Computed values

Calculations on CrPt5 (P4/mmm) with r2SCAN+rVV10 (remark: doubtful: it includes the strain energy of another functional's geometry) yield a formation energy of -0.14 eV per atom. With TASK, we obtain for Ga2Al5P4Bi3 (R3m, #160) a density of states within about 0.4 eV of the Fermi level of 0.031 states/eV per atom. As measured, unstrained Bi2Se3 (quintuple-layer structure, R-3m) has a band gap of 0.3 eV (ARPES). With HSE06+D3(BJ), we obtain for rhombohedral Bi2Se3 (R-3m) (-4.5% uniaxial strain along [0001], other dimensions held) a theoretical smallest direct gap of 0.339 eV. With PET-OMat-S (machine-learned potential), we obtain for MgRhNi2C (P4/mmm) (remark: without LO-TO splitting) a highest zone-center phonon of 526 cm⁻¹. Calculations on Lu2ZrIn (P4/mmm) with DFT (PBEsol) yield a bulk modulus of 71 GPa. Calculations on Cs6OTe2 (Fm-3m, #225) with DFT (PBEsol) yield a theoretical band gap of 1.70 eV. Calculations on Sr4GeSe5 (I4, #79) (on the lattice of Ca4GeSe5) with r2SCAN meta-GGA (remark: without LO-TO splitting) yield a highest zone-center phonon of 207 cm⁻¹. Calculations on D022 TaAl3 (I4/mmm, #139) (-1% biaxial strain in the (100) plane) with r2SCAN meta-GGA yield a density of states within about 0.2 eV of the Fermi level of 0.146 states/eV per atom, an energy relative to the unstrained cell of 2.968 meV/atom and a mean in-plane stress, positive in tension of -3.118 GPa.